Computed values

Mg6SnAs (Amm2) was studied in TPSS, where its density of states within about 0.4 eV of the Fermi level equals 0.364 states/eV per atom.
A neutral Si vacancy defect (Vac_Si) (next to 4 Si) in Si₃C (No. 166) (32-site supercell) was studied in PBEsol, where its density of states within about 0.4 eV of the Fermi level equals 0.208 states/eV per atom.
A neutral Se-on-Sn antisite defect (Se_Sn) in SnPt₂Se₆ (No. 148) (36-site supercell) was studied in LDA, where its density of states within about 0.4 eV of the Fermi level equals 0.234 states/eV per atom.
titanium phosphide (No. 194) was studied in PBEsol, where its density of states within about 0.4 eV of the Fermi level equals 0.402 states/eV per atom.
Ge at the Si position (Ge_Si) in B31 nickel monosilicide (1/16 substitution) was studied in RPBE, where its density of states within about 0.4 eV of the Fermi level equals 0.295 states/eV per atom.
NbWCN (Pmm2) was studied in revPBE, where its density of states within about 0.4 eV of the Fermi level equals 0.124 states/eV per atom.
Within r²SCAN, Ta3Sb (Pm-3n) is found to have a density of states within about 0.4 eV of the Fermi level of 0.405 states/eV per atom.
TiNbRu₂ (No. 123) (at a (001) biaxial strain of +1%) was studied in PBE+rVV10L (remark: doubtful), where its density of states within about 0.4 eV of the Fermi level equals 0.834 states/eV per atom.
Within PBEsol, Pd at the Au position (Pd_Au) in A15 Zr₃Au (1/8 substitution) is found to have a density of states within about 0.4 eV of the Fermi level of 0.989 states/eV per atom.
Within PBE+D3(BJ), a neutral Se vacancy defect (Vac_Se) (site 2 of 3) in TaWSSe₃ (No. 156) (24-site supercell) is found to have a density of states within about 0.4 eV of the Fermi level of 0.431 states/eV per atom.
Within r²SCAN, C at the N position (C_N) in zirconium nitride (No. 63) (25% C-doped, under -1.5% (11-20) epitaxial strain) is found to have a density of states within about 0.4 eV of the Fermi level of 0.243 states/eV per atom.
AlZn (Pmma) was studied in LDA, where its density of states within about 0.4 eV of the Fermi level equals 0.361 states/eV per atom.
Within r²SCAN, osmium trioxide (No. 221) (remark: doubtful) is found to have a density of states within about 0.4 eV of the Fermi level of 0.343 states/eV per atom.
Within PBE, Fe₂PtNi₉ (No. 164) is found to have a density of states within about 0.4 eV of the Fermi level of 1.084 states/eV per atom, a spin polarisation near the Fermi level of -57.04 % and a largest spin moment on one atom of 2.930 μB.
Within PBEsol, a neutral O vacancy defect (Vac_O) (next to 1 Fe and 1 Nb) in barium iron niobate (No. 123) (30-site supercell) (remark: not the ground state) is found to have a density of states within about 0.4 eV of the Fermi level of 0.235 states/eV per atom, a spin polarisation near the Fermi level of -57.10 %, a net spin moment of the cell of 11.03 μB and a largest spin moment on one atom of 3.285 μB.
Within PBE, Se at the P position (Se_P) in Li₂GaPTe (No. 123) (1/5 substitution) is found to have a density of states within about 0.4 eV of the Fermi level of 0.235 states/eV per atom.
Within LDA, a neutral Co vacancy defect (Vac_Co) in beta-cobalt aluminide (32-site supercell) is found to have a density of states within about 0.4 eV of the Fermi level of 0.455 states/eV per atom.
Within SCAN, NbW₆ (No. 69) (remark: doubtful: the average over energy may be far from the value at the Fermi level itself, and can even change the other way) is found to have a density of states within about 0.4 eV of the Fermi level of 0.423 states/eV per atom.
Within PBE, a neutral P-on-Ni antisite defect (P_Ni) (11-fold site) in dinickel phosphide (No. 157) (27-site supercell) is found to have a density of states within about 0.4 eV of the Fermi level of 0.560 states/eV per atom.
Within PBE+SOC, Y at the Cu position (Y_Cu) in CuZnO₂ (No. 156) (25% Y-doped) (remark: doubtful) is found to have a density of states within about 0.4 eV of the Fermi level of 0.500 states/eV per atom.
Pb at the Ta position (Pb_Ta) in NbTaSi₂ (No. 25) (1/8 substitution) was studied in r²SCAN, where its density of states within about 0.4 eV of the Fermi level equals 0.411 states/eV per atom.
Sb at the Ge position (Sb_Ge) in Si₂CGe (No. 115) (1/8 substitution) was studied in LDA, where its density of states within about 0.4 eV of the Fermi level equals 0.147 states/eV per atom.
A neutral Li vacancy (site 1 of 2) in Li3Sb (Pm-3m) (32-atom cell) was studied in revTPSS, where its density of states within about 0.4 eV of the Fermi level equals 0.428 states/eV per atom.
Within PBE, 2H-BaCoO3 (P63/mmc) is found to have a density of states within about 0.4 eV of the Fermi level of 0.443 states/eV per atom, a spin polarisation near the Fermi level of -75.27 % and a largest spin moment on one atom of 0.777 μB. As measured, it has an ordered moment of 0.53 μB (hexagonal, chains of face-sharing CoO6 octahedra, for Co, neutron powder diffraction).